Calculated properties

compound & space group & case & method & volume [Å³ per atom] & measured \\
\hline
A15 Ta3Au & - & +1% (001) biaxial strain & EAM (force field) & 19 & unstrained Ta3Au (Pm-3n): volume = 17.78 Å³/atom (diffraction) \\
Ti4MoV3C4 & No. 160 & - & r²SCAN & 12 & - \\
RuBiSe & No. 14 & - & GGA-PBEsol & 21 & - \\
NiGe & No. 198 & - & HSE & 13 & NiGe (Pnma): volume = 13.40 Å³/atom (diffraction) \\
Mg2LaSi2 & No. 123 & - & GGA-PBEsol & 21 & - \\
Ga5NAs4 & Imm2 & - & GFN1-xTB (tight binding) & 21 & - \\
IrCo2Ga3 & P4/mmm & - & GGA-PBEsol & 12 & - \\
RhPt & No. 123 & - & DFT-LDA & 14 & - \\
CsClF & I4/mmm & - & DFT-LDA & 26 & - \\
TaNbBi2 & Pmm2 & - & HSE & 22 & - \\
stannite Ag2CoSnS4 & - & -1.6% (100) biaxial strain & HSE & 23 & - \\
MgZn2O3 & No. 119 & - & TM & 12 & - \\